First-principles data

Compound & Symmetry & System & Theory & Remark & Computed minimum vertical band gap [eV] & experiment \\
\hline
BiHfSrKO$_6$ & No. 216 & +2.25% biaxial strain in the (001) plane & HSE06@PBE & - & 2.966 & - \\
GaLiC & No. 194 & - & GW (G0W0@LDA) & - & 2.215 & - \\
ordered In$_{0.5}$Ga$_{0.5}$N & No. 156 & - & GW (G0W0@PBE) & - & 0.783 & In0.5Ga0.5N (alloy, wurtzite, P63mc): band gap 1.75 eV (film, 295 K, optical absorption) \\
ordered Sn$_{0.5}$Ge$_{0.5}$O$_2$ & No. 30 & +3% biaxial strain in the (001) plane, other dimensions held & PBE0@PBE & - & 3.016 & - \\
ordered Cd$_{0.5}$Hg$_{0.5}$S$_{0.5}$Te$_{0.5}$ & No. 156 & - & HSE06 hybrid DFT & - & 0.394 & - \\
ZrSi$_3$O$_8$ & No. 42 & +3% biaxial strain in the (100) plane & HSE06@PBE & - & 6.167 & - \\
TiZr2S6 & - & sheet, +2.4% uniaxial strain in its plane, at right angles to a shortest lattice vector & HSE03 & - & 1.296 & - \\
AgSr$_2$O$_6$I & No. 225 & on the lattice of Ba2AgO6I & r2SCAN meta-GGA & doubtful: the gap is so narrow that the bands may be crossed or inverted & 0.121 & - \\
InCu$_2$LaO$_4$ & No. 12 & +2% biaxial strain in the (001) plane & r2SCAN meta-GGA & - & 1.367 & - \\
ordered W$_{0.5}$Mo$_{0.5}$S$_2$ & No. 187 & - & r2SCAN+D3(BJ) & - & 1.587 & W0.5Mo0.5S2 (alloy, 2H, P63/mmc): smallest direct gap 1.94 eV (80 K, reflectance spectroscopy) \\
PbZrBa$_2$O$_6$ & No. 123 & - & HSEsol & - & 2.115 & - \\
ScInN2 & P4/nmm & - & HSE03 & - & 1.498 & - \\
ordered Li$_2$Si$_{0.5}$Ge$_{0.5}$O$_3$ & No. 8 & -2.4% uniaxial strain along [001] & GLLB-SC & - & 7.656 & - \\
BiAu$_2$AsO$_8$ & No. 5 & - & HSE06@PBE & - & 2.525 & - \\
InCuP$_2$Se$_6$ & No. 163 & - & r2SCAN0 & - & 2.136 & - \\
HfSnS4 & P3m1 & - & GW (G0W0@PBE) & - & 2.807 & - \\
α-Si$_3$N$_4$ & - & +2.4% biaxial strain in the (0001) plane, other dimensions held & GFN1-xTB (tight binding) & - & 4.471 & unstrained Si3N4 (P31c): optical gap 5.6 eV (powder, diffuse reflectance edge) \\
Sn2GeSiO8 & Cmmm & - & HSE06 hybrid DFT & - & 2.851 & - \\
wurtzite MgO & - & - & GW (G0W0@PBE) & - & 5.505 & MgO (magnesia, Fm-3m): band gap 7.8 eV \\
Ta$_2$AgLiO$_6$ & No. 146 & - & DFT (PBE) & - & 2.413 & - \\
Ba2SrTi3O9 & Cmmm & -2% biaxial strain in the (001) plane & DFT (PBEsol) & - & 1.901 & - \\
InBN$_2$ & No. 160 & at 5 GPa & HSE06@PBE & - & 1.948 & - \\
Ge$_2$Al$_2$O$_5$ & No. 164 & on the lattice of Ge2Ga2O5 & HSE06@PBE & - & 1.685 & - \\
AgYTe$_2$ & No. 113 & -1% uniaxial strain along [110] & DFT (PBE) & - & 0.877 & - \\